Computed values

* InTi2C MAX phase: SCAN (remark: without LO-TO splitting) highest zone-center phonon 642 cm⁻¹
* rocksalt NaF (Fm-3m): HSE06 hybrid DFT (remark: without LO-TO splitting) highest zone-center phonon 238 cm⁻¹; vs measured: highest zone-centre phonon 250.5 cm⁻¹
* scheelite-type WBaO4 (I4_1/a): vdW-DF3-opt2 (remark: without LO-TO splitting) highest zone-center phonon 912 cm⁻¹; vs measured: highest zone-centre phonon 926 cm⁻¹ (scheelite, single crystal, 300 K, Raman scattering)
* ZrLi2F6 (P-31m): revPBE+D3 (remark: without LO-TO splitting) highest zone-center phonon 562 cm⁻¹
* cubic CeO2: RPBE (remark: without LO-TO splitting) highest zone-center phonon 404 cm⁻¹; vs measured: highest zone-centre phonon 465 cm⁻¹ (fluorite)
* ZnTe (F-43m): LAK (remark: without LO-TO splitting) highest zone-center phonon 171 cm⁻¹; vs measured: highest zone-centre phonon 177 cm⁻¹ (zinc blende, single crystal, 300 K, off-resonance Raman)
* zincblende CuCl: r²SCAN-L (remark: without LO-TO splitting) highest zone-center phonon 145 cm⁻¹; vs measured: highest zone-centre phonon 173 cm⁻¹ (single crystal, 80 K, Raman)
* BiTeI (P3m1): rev-vdW-DF2 (remark: without LO-TO splitting) highest zone-center phonon 147 cm⁻¹; vs measured: highest zone-centre phonon 150 cm⁻¹ (trigonal layered ambient-pressure phase, single crystal, polarised Raman spectroscopy)
* inverse spinel Fe2MgO4 (Imma): r²SCAN+U (remark: without LO-TO splitting) highest zone-center phonon 703 cm⁻¹
* zincblende CuI: r²SCAN+D3 (remark: without LO-TO splitting) highest zone-center phonon 138 cm⁻¹; vs measured: highest zone-centre phonon 133 cm⁻¹ (single crystal, 80 K, Raman)
* MnBaO3 (P6_3mc): vdW-DF2 (remark: without LO-TO splitting) highest zone-center phonon 615 cm⁻¹; vs measured: highest zone-centre phonon 663 cm⁻¹ (polycrystal, 300 K, infrared reflectivity)
* V3LiO8 (P2_1/m): vdW-DF3-opt2 (remark: without LO-TO splitting) highest zone-center phonon 1030 cm⁻¹
* perovskite KMgF3 (Pm-3m): PET-OMat, harmonic, on a structure that the potential relaxed and DFT didn't (remark: without LO-TO splitting) highest zone-center phonon 433 cm⁻¹; vs measured: highest zone-centre phonon 456.7 cm⁻¹ (single crystal, infrared reflectivity at room temperature)
* NaI (Fm-3m): vdW-DF2 (remark: without LO-TO splitting) highest zone-center phonon 104 cm⁻¹; vs measured: NaI (Fm-3m): highest zone-centre phonon 115 cm⁻¹ (film, far-infrared transmission)
* rocksalt AgBr: r²SCAN-L (remark: without LO-TO splitting) highest zone-center phonon 81 cm⁻¹; vs measured: highest zone-centre phonon 79 cm⁻¹ (290 K, far-infrared reflection)
* scheelite-type MoSrO4: rev-vdW-DF2 (remark: without LO-TO splitting) highest zone-center phonon 873 cm⁻¹; vs measured: highest zone-centre phonon 886 cm⁻¹ (powder, FT-Raman)
* calcite-type FeBO3 (R-3c): PBE0 (remark: without LO-TO splitting) highest zone-center phonon 1248 cm⁻¹
* cubic SrF2: r²SCAN+rVV10 (remark: without LO-TO splitting) highest zone-center phonon 295 cm⁻¹; vs measured: highest zone-centre phonon 383 cm⁻¹ (fluorite, 300 K)
* CuBa2TeO6 (C2/m): rVV10 (remark: without LO-TO splitting) highest zone-center phonon 617 cm⁻¹
* zincblende BAs: r²SCAN, harmonic (remark: without LO-TO splitting) highest zone-center phonon 697 cm⁻¹; vs measured: highest zone-centre phonon 697.7 cm⁻¹ (zinc blende, single crystal, Raman spectroscopy)
* zinc-blende GaAs (F-43m): BLYP (remark: without LO-TO splitting) highest zone-center phonon 235 cm⁻¹; vs measured: highest zone-centre phonon 269 cm⁻¹ (far-infrared ellipsometry)
* wurtzite CdSe (P63mc): r²SCANh (remark: without LO-TO splitting) highest zone-center phonon 187 cm⁻¹
* brucite MgO2H2 (P-3m1): vdW-DF2 (remark: without LO-TO splitting) highest zone-center phonon 3667 cm⁻¹; vs measured: highest zone-centre phonon 3696 cm⁻¹ (brucite, powder, FTIR)
* β-MnS (F-43m): LAK (remark: without LO-TO splitting) highest zone-center phonon 278 cm⁻¹; vs measured: MnS (rock salt, Fm-3m): highest zone-centre phonon 185 cm⁻¹ (infrared reflectance)
* fluorite EuF2: B3LYP (remark: without LO-TO splitting) highest zone-center phonon 274 cm⁻¹
* spinel CdCr2O4 (Fd-3m): LAK (remark: without LO-TO splitting) highest zone-center phonon 689 cm⁻¹; vs measured: highest zone-centre phonon 647 cm⁻¹ (cubic spinel, single crystal, 290 K, Raman scattering)
* griceite (LiF): PBE0 (remark: without LO-TO splitting) highest zone-center phonon 290 cm⁻¹; vs measured: highest zone-centre phonon 305.2 cm⁻¹
* Na2IrO3 (C2/m): r²SCAN+rVV10 (remark: without LO-TO splitting) highest zone-center phonon 577 cm⁻¹